Computed values

r²SCAN+D3 gives Cd2SI2 (#156) a formation energy of -0.7 eV atom⁻¹.
r²SCAN+rVV10 predicts that KBiFe2O5 (P4/mmm) has a magnetization M of 0.0 μ_B/atom.
In the lab, LaB4 (P4/mbm) shows a density of 5.396 g/cm³ (UB4 type, single crystal, X-ray density). DFT (r2SCAN) predicts that LaB4 (#127) has a mass density of 5.39 g/cm3, a formation energy ΔEcp relative to the most competing phases of -28 meV per atom, a cohesive energy per atom of 6.36 eV atom⁻¹ and a total DOS at the Fermi energy of 0.11 per eV per atom.
Experiment gives PtMnSb (F-43m) a volume of 19.86 Å³/atom (diffraction). DFT (PBE) gives PtMnSb (#216) a mean atomic volume of 20 A^3/atom.